Calculated properties

tetragonal Co$_2$CdGeO$_5$ (No. 129); PBE+U; ΔE$_f$ -1.50 eV atom⁻¹
orthorhombic Mg$_6$SiSnGe (No. 44), +2.4% (010) biaxial strain; PET-OMat-S (machine-learned potential); energy difference ΔE with respect to the unstrained lattice 7.578 meV atom⁻¹; mean in-plane stress σ$_∥$ (positive = tensile) 2.160 GPa
CuPt-ordered GaInP$_2$, -1.5% (0001) biaxial strain; HSE06@PBE; computed electronic band gap 1.56 eV; vs measured: unstrained Ga0.5In0.5P (CuPt-ordered, R3m): band gap = 1.85 eV (298 K, ordered alloy, smallest gap observed)
8H-ZnS (P63mc), +2.4% biaxial strain in the (0001) plane; PBEsol; atomic volume 19.9 A^3/atom; vs measured: unstrained ZnS (8-layer polytype, P63mc): volume = 19.71 Å³/atom (diffraction)